Compound  Space group  Case  Method  Remark  Result  observed
PbSiGe2  Pmm2  +1.5% (001) biaxial strain, out-of-plane dimension fixed  DFT (PBEsol)  -  computed band gap Eg 0.0 eV  -
Zn2SbNi3O8  R-3m  -  optPBE-vdW  not the ground state  V/N 11 Å^3/atom  -
WGeO4  P4/mmm  -  SCAN  doubtful: it includes the strain energy of another functional's geometry  ΔEf -1.5 eV per atom  -
VZn5Ag2  I4/mmm  -  PET-OMat-S (machine-learned potential)  -  ΔEf 0.0 eV per atom  -
CsRbK2Sr4Bi4  I4mm  +1.6% (001) biaxial strain, out-of-plane dimension fixed  DFT (PBEsol)  -  hole effective mass (harmonic mean over directions) 0.702 m0; median energy of optical transitions 2.771 eV; E_strain 2.073 meV atom⁻¹; average in-plane normal stress (+ tensile, − compressive) 0.468 GPa  -
Y3ScIn4O12  Pm  -  r2SCAN+D3(BJ)  -  ΔEf -2.8 eV per atom  -
calcium tungstate  I4_1/a  -  GW (G0W0 from r2SCAN)  -  strong-absorption onset (α = 10 μm⁻¹) 6.731 eV; 589 nm reflectivity 10.38 %; refractive index n (λ = 589 nm) 1.951; extinction coefficient at 589 nm 0.000; refractive index n (λ = 193 nm) 2.596; extinction coefficient at 193 nm 0.008  refractive index 1.92 (tetragonal, anisotropic)
SNF3  Pnma  at 4 GPa  r2SCAN meta-GGA  -  electron effective mass m* 0.74 m0  -
Cd3Hg3S2Se4  P3m1  -  N12  -  V/N 28 Å^3/atom  -
C6F15P  R-3  under an applied pressure of 1.5 GPa  MACE-MPA-0+D3(BJ) (machine-learned potential)  -  V/N 12 Å^3/atom  C6F15P (R-3) at ambient pressure: volume 12.85 Å³/atom (100 K, diffraction)
In4B2P3As3  P3m1  -  DFT (PBEsol)  -  GH 29.75 GPa; modulus of elasticity (Hill average) 78.32 GPa; C11 98.58 GPa; C12 52.51 GPa; C13 44.07 GPa; C33 174.6 GPa  -
ordered Hf0.5Zr0.5Ga  C2  -3% isotropic strain within the (100) plane  r2SCAN meta-GGA  -  longest Hf–X distance (X = first-shell neighbor) 2.995 Å; relative change in the (100) interplanar spacing 1.727 %  -